Calculated properties

We ran HISS on Ca3SiO (space group Imma) and found that its calculated band gap is 0.77 eV. Experiment gives Ca3SiO (Imma) a band gap of 0.87 eV (powder, diffuse reflectance).
We ran rev-vdW-DF2 on Zr2VCr (space group R-3m) and found that its density of states within about 0.4 eV of the Fermi level is 1.464 states/eV per atom, its spin polarisation near the Fermi level is -25.21 % and its largest spin moment on one atom is 1.724 μB.